tetragonal Nb4Ni4SiGe3 (space group No. 107) / r²SCAN+SOC / volume: 14.1 Å³/atom
rhombohedral Rb5CuSbAs (space group No. 160) / r2SCAN / volume: 37.4 Å³/atom
hexagonal Cs2AgAuTe2 (space group No. 187), -0.5% uniaxial strain along [0001] / r²SCAN50 / volume: 36.3 Å³/atom
trigonal TiPt2Se6 (space group No. 164), at 4 GPa / r²SCAN+D3(BJ) / volume: 19.9 Å³/atom
orthorhombic PdAgO2 (space group No. 47), +1% biaxial strain in the (001) plane / LAK / volume: 14.6 Å³/atom
Na3LiBe2S4 (space group Cm) / PBEsol / volume: 17.3 Å³/atom
ScHfTaO6 (space group P42nm), +3% uniaxial strain along [100] / r2SCAN / volume: 12.2 Å³/atom
monoclinic SrLi2GeS2Se2 (space group No. 5), +1% biaxial strain in the (001) plane / PBEsol / volume: 22.2 Å³/atom
cubic Zn3PbTe4 (space group No. 215) / r2SCAN / volume: 33.0 Å³/atom
tetragonal CoNi5 (space group No. 123) / EAM (force field) / volume: 10.9 Å³/atom
In3AlSb2As2 (space group C2), at 0.5 GPa / PBEsol / volume: 29.4 Å³/atom
orthorhombic Hg4CdSe2Te3 (space group No. 44) / PBEsol / volume: 32.0 Å³/atom
tetragonal Al2CO (space group No. 122), -1% uniaxial strain along [100] / PET-OMAD-S (machine-learned potential) / volume: 11.2 Å³/atom
cubic BaSnO3 / r2SCAN / volume: 14.1 Å³/atom; vs lab value: volume 13.87 Å³/atom (diffraction)
chalcopyrite Ga2AsP / HSE06 / volume: 21.6 Å³/atom
triclinic BaSrAl4O8 (space group No. 1) / PBEsol / volume: 14.3 Å³/atom
tetragonal Ba2Sn (space group No. 139) / vdW-DF2 / volume: 50.0 Å³/atom
rhombohedral Er2SbSe (space group No. 166) / PBEsol / volume: 26.6 Å³/atom
CdSnF6 (space group P312) / LDA / volume: 13.7 Å³/atom; vs lab value: CdSnF6 (R-3): volume 15.06 Å³/atom (diffraction)
trigonal InGa3P3Sb (space group No. 156), at 2 GPa / r2SCAN / volume: 23.1 Å³/atom
hexagonal NaIrTe2 (space group No. 194), +1.5% biaxial strain in the (0001) plane / PBE0 / volume: 26.4 Å³/atom
monoclinic NbVO5 (space group No. 11) / rVV10 / volume: 12.5 Å³/atom
tetragonal In3GaAs4 (space group No. 115), +0.75% biaxial strain in the (110) plane / BEEF-vdW / volume: 28.9 Å³/atom
cubic BaPbGe2O6 (space group No. 225) / r2SCAN / volume: 11.7 Å³/atom